Simulation summary

DFT-PBEsol gives Li2SbNbO6 in R-3 (-2% uniaxial strain along [11-20]) (remark: doubtful) a harmonic mean of the directional hole effective masses of 2.095 mₑ. DFT-PBE gives titanium nitride a volume of 9.6 Å3/atom. As measured, it has a volume of 9.49 Å³/atom (diffraction).